Computed values

Gd2Au2Sn (P42/mnm); r²SCAN; bulk modulus B0 81 GPa
K3AlSb2O6 (P-3m1); HSE; calculated Eg 3.50 eV
LaRhSi (P213); r²SCAN; calculated Eg 0.00 eV; vs experiment: band gap 0 eV (cubic, a metal, no gap)
CrFe3O6 (R3), transition: Curie; r2SCAN linear response, Monte Carlo; Curie temperature from linear response 776 K
UPd2Ge2 (I4/mmm); r²SCAN; ΔHf -0.60 eV/atom
Sr2GeReO6 (Fm-3m); r²SCAN; largest site-resolved magnetic moment 1.39 Bohr magnetons; magnetization 0.00 T; ferromagnetic stabilization energy relative to the lowest competing magnetic order -55.5 meV per magnetic atom
CuOs4Zr5 (P4/nmm); r²SCAN; D_calc 12.14 g/cc; formation energy with respect to competing phases -3 meV/atom; cohesive energy per atom 7.01 eV/atom; density of states at the Fermi level 0.36 per eV per atom
AgI (silver iodide) (P3m1); r2SCAN+D4; average volume per atom 31.9 Å³ per atom; vs experiment: AgI (P6mm): volume 34.45 Å³/atom (diffraction)
Ga6Mn6Tm (Amm2); r²SCAN (remark: 4f moments left out); largest site-resolved magnetic moment 3.38 Bohr magnetons; magnetization 0.00 T; unsigned degree of spin polarisation at EF 0.0 %; ferromagnetic stabilization energy relative to the lowest competing magnetic order -113.7 meV per magnetic atom
Ni5V4Sb5 (I-4); r²SCAN; D_calc 7.42 g/cc; formation energy with respect to competing phases 16 meV/atom; cohesive energy per atom 4.15 eV/atom; density of states at the Fermi level 0.62 per eV per atom
SrFe2O4·H2O (Cm); r2SCAN+rVV10; average volume per atom 10.5 Å³ per atom
FeVO4 (Cc); r2SCAN+U; ferromagnetic stabilization energy relative to the lowest competing magnetic order -110 meV per magnetic atom
vacancy-ordered double perovskite cesium hexabromopalladate(IV); rev-vdW-DF2; average volume per atom 33.0 Å³ per atom
InRaGeH (P3m1); r²SCAN; ΔHf -0.50 eV/atom
LiCoPO4 (lithium cobalt phosphate) (Pnma); r2SCAN+U; D_calc 3.77 g/cc; formation energy with respect to competing phases -4 meV/atom
Cr2RbF6 (P4122); r2SCAN+U; D_calc 3.53 g/cc; formation energy with respect to competing phases 26 meV/atom
CrTiP (Pnma); r²SCAN; bulk modulus B0 152 GPa
Na2SO3 (sodium sulfite) (P-3); r²SCAN; ΔHf -1.81 eV/atom; vs experiment: formation enthalpy -260.6 kcal/mol (hexagonal)
Cu3Ba2O4Cl2 (I4/mmm); r2SCAN+rVV10; formation energy with respect to competing phases 16 meV/atom
FeBa2O3 (P21/c); r2SCAN+U; magnetic moment per atom 0.00 μB per atom
ZrHf2UN4 (P-3m1); r²SCAN; magnetic moment per atom 0.27 μB per atom
VAuF7 (P1); r2SCAN+U; average volume per atom 15.0 Å³ per atom
MgSnSb2 (I-42d); GGA-PBE; average volume per atom 35.8 Å³ per atom
BeKSb (P-6m2); r²SCAN; ΔHf -0.36 eV/atom
AcKCs2I6 (P21/c); r2SCAN+rVV10; magnetic moment per atom 0.00 μB per atom
Bi2MgCaCs2 (Pccm); r2SCAN+rVV10; magnetic moment per atom 0.00 μB per atom
Ni3Co5 (P63/mmc); r²SCAN; D_calc 9.18 g/cc; formation energy with respect to competing phases 27 meV/atom; cohesive energy per atom 4.69 eV/atom; density of states at the Fermi level 0.97 per eV per atom
V2TiCrO6 (R3); r2SCAN+rVV10; ΔHf -2.82 eV/atom
ordered MgIn2.5Ga0.5 (P4/mmm); GGA-PBE; shear modulus G 7 GPa; Young's modulus E 21 GPa
Ge4S3Cl2 (P-3m1); rev-vdW-DF2; average volume per atom 21.7 Å³ per atom
PbSO4 (lead sulfate) (Ama2); r2SCAN+rVV10; magnetic moment per atom 0.00 μB per atom
CsAlF4 (P4/mmm); HSE; average volume per atom 15.3 Å³ per atom; vs experiment: CsAlF4 (P-62m): volume 16.12 Å³/atom (diffraction)